Calculated properties

When the ytterbium cobalt indium germanide Yb₇Co₄InGe₁₂ (P4/m, no. 83) is calculated with r²SCAN, the volume is 18 A^3/atom. When it is measured, the volume is 18.33 Å³/atom (293 K, diffraction).

We ran r2SCAN+U on the copper magnesium cobalt oxide Cu₃MgCo₄O₁₂ (Im-3, no. 204) and found that its volume is 9 A^3/atom.

When Cu₆MgOF₁₁ (P1, no. 1) is calculated with r2SCAN+U, the volume is 12 A^3/atom.

We ran r²SCAN on intermetallic Sc₅Zr₂ (C2/c, no. 15) and found that its volume is 24 A^3/atom.

We ran r²SCAN on BaHgZnF6 (P312) and found that its volume is 17 A^3/atom.

When Li₂Ba₂TeO₆ (R-3m, no. 166) is calculated with r²SCAN, the volume is 14 A^3/atom.

When Ni₃OF₅ (Pm, no. 6) is calculated with r2SCAN+U, the volume is 11 A^3/atom.

When CaMg7 (P-6m2) is calculated with r²SCAN, the volume is 25 A^3/atom.